First-principles data

BEEF-vdW run on monoclinic TiPt₂S₂Se₄ (#8) finished: computed direct band gap = 0.723 eV
HSE06+D3 run on orthorhombic R-13 (#36) finished: computed direct band gap = 8.694 eV
DD-r2SCANH run on monoclinic Li₂SrI₄ (#12) finished: computed direct band gap = 6.461 eV
TASK run on tetragonal BeMgCd₂Te₄ (#111), under biaxial strain of +1.6% in the (001) plane, other dimensions fixed finished: computed direct band gap = 2.721 eV
HSE06 run on tetragonal NaCu₂VSe₄ (#111) finished: computed direct band gap = 1.854 eV
HSE06 run on w-boron nitride (#186), +2.4% strain applied along the [112̄0] axis finished: computed direct band gap = 9.604 eV [measured: BN (hexagonal (h-BN), P63/mmc): smallest direct gap 6.4 eV (film, 300 K, photocurrent spectroscopy)]
HSE06 run on orthorhombic silicon dioxide (#72), -3.6% strain applied along the [100] axis finished: computed direct band gap = 7.886 eV [measured: unstrained SiO2 (P42/mnm): optical gap 8.75 eV (single crystal, 290 K, optical absorption threshold)]
B1WC run on Ca2CdSeO6 (R-3) finished: computed direct band gap = 3.433 eV
r2SCAN0 run on orthorhombic Cd₂Zn₂S₃Se (#35), +3.6% strain applied along the [010] axis finished: computed direct band gap = 3.100 eV
LDA run on tetragonal Ga₂SiTe (#122) finished: computed direct band gap = 0.865 eV
LDA run on hexagonal zinc telluride (#181), +1.5% strain applied along the [0001] axis finished: computed direct band gap = 0.697 eV [measured: unstrained ZnTe (F-43m): band gap 2.39 eV (2 K)]
optB86b-vdW run on HfSn2S5Se (Cm), -4.5% uniaxial strain along [001], other dimensions held finished: computed direct band gap = 0.857 eV